Calculated properties

crystal, symmetry, case, measured, theory, remark, result
ordered Ba0.5Ca0.5IrN, #115, -, -, PET-MAD-S 1.6 (machine-learned potential), -, softest optical mode frequency at q = 0 (negative if unstable) 51.80 cm⁻¹
ZrGe2, #11, -, -, PET-MAD-S 1.6 (machine-learned potential), -, frequency of the highest optical mode at Γ in the computed cell 248.3 cm⁻¹
Cd2SbI, I-42d, -, -, r2SCAN+SOC, -, mean atomic volume 38 A^3/atom
chalcopyrite GaCuSe2, -, at a pressure of 1 GPa, "GaCuSe2 (chalcopyrite, I-42d) at ambient pressure: band gap = 1.68 eV (300 K)", HSE06 hybrid DFT, -, computed electronic band gap 1.4 eV
CuLa2Ca, #166, -, -, MS-PBEl, -, average DOS within approximately ±0.2 eV of the Fermi level 1.424 states/eV per atom; Fermi velocity averaged over the Fermi surface 1.951 10⁵ m/s
WC-type ZrSe, P-6m2, -, -, LAK, -, computed electronic band gap 0.0 eV
orthorhombic tridymite (SiO2), C2221, -0.5% biaxial strain in the (001) plane, unstrained SiO2 (C2221): volume = 15.08 Å³/atom (diffraction), r2SCAN meta-GGA, -, mean atomic volume 15 A^3/atom
Sc2S2Te, #71, (100)-plane biaxial strain: +3%, -, r2SCAN meta-GGA, -, static ε_r 21
OsSmGe3, #107, -, -, DFT (PBEsol), -, heat of formation -0.4 eV/atom
PtSi, P4/nmm, -, "PtSi (Pnma): formation enthalpy = -120 kJ/mol, or -0.62 eV/atom (298.15 K)", AM05, -, heat of formation -0.7 eV/atom
Tl2YLaS4, #10, (001)-plane biaxial strain: +0.8%, -, r2SCAN meta-GGA, without LO-TO splitting, highest optical phonon frequency at Γ 263 cm⁻¹
Zn4AuNi3Sr2, #38, -, -, DFT (PBEsol), -, heat of formation -0.2 eV/atom
Ag3PtTa2, #166, -, -, HSEsol, -, average DOS within approximately ±0.2 eV of the Fermi level 0.854 states/eV per atom
Au8TiTa, #65, -, -, SOGGA, -, mean atomic volume 17 A^3/atom
Y2ScMg, P4mm, -, -, DFT-LDA, -, average DOS within approximately ±0.2 eV of the Fermi level 1.363 states/eV per atom; Fermi velocity averaged over the Fermi surface 2.285 10⁵ m/s
PdNiIn3, P3m1, -, -, DFT (PBEsol), without LO-TO splitting, highest optical phonon frequency at Γ 202 cm⁻¹
Ga3In2P3Te3, #25, -, -, DFT (PBEsol), -, computed electronic band gap 0.0 eV
RhSrNaF6, #149, -, -, DFT (PBEsol), doubtful, conduction-band effective mass 4.39 m₀
MgRh5, R32, +2.4% biaxial strain in the (0001) plane, -, r2SCAN meta-GGA, -, unit-cell parameter a 4.840 angstrom; lattice constant c 12.81 angstrom; mass density 10.33 g/cc; average nearest-neighbor distance ⟨d_NN⟩ 2.644 angstrom; shortest bond length from Mg to its first coordination sphere 2.682 angstrom; distance from Mg to its farthest first-shell neighbor 2.795 angstrom
rocksalt PbSe, #225, -, bulk modulus = 54.1 GPa (298 K), PET-OMAD-S (machine-learned potential), -, bulk modulus B 48 GPa
Ru2SrO6, #162, (10-10)-plane biaxial strain: -1.6%, -, DFT (PBEsol), -, mean atomic volume 13 A^3/atom
GaAgCa2Te4, #121, -, -, DFT-LDA, -, computed min. direct gap 1.259 eV
In2BNP2, #8, -, -, SCAN+rVV10, -, heat of formation -0.2 eV/atom
Heusler AlRu2Ta, -, -, -, RPA@PBEsol, doubtful: it includes the strain energy of another functional's geometry, heat of formation -0.8 eV/atom
NaAgF2, P21/m, +1% uniaxial strain along [100], -, r2SCAN meta-GGA, -, mean atomic volume 13 A^3/atom
Al3PdIr2Zr3, #189, -, -, OFR2, -, average DOS within approximately ±0.2 eV of the Fermi level 0.442 states/eV per atom
GeO2, #20, -, "GeO2 (rutile, P42/mnm): band gap = 4.68 eV", DFT (PBEsol), -, computed electronic band gap 3.4 eV
BaCdOSe, P63mc, -, -, HSE06 hybrid DFT, -, computed electronic band gap 2.6 eV
SrMgZn2F8, Cmmm, +2.4% biaxial strain in the (001) plane, -, B1WC, -, computed electronic band gap 6.7 eV
RuSi, #166, -, -, r2SCAN meta-GGA, -, "elastic stiffness coefficient c33 388.8 GPa; elastic stiffness coefficient c44 163.0 GPa; Poisson's ratio from the Hill-averaged bulk and shear moduli 0.313; polycrystalline P-wave velocity 7.151 km/s; speed of sound (shear waves, polycrystal) 3.734 km/s; θ_D from elastic constants 537.3 K"
AgKTe, #187, -, -, PET-OMAD-S (machine-learned potential), -, mean atomic volume 32 A^3/atom
Mg2Te3O, #4, -, -, DD-PBE0, -, computed electronic band gap 1.6 eV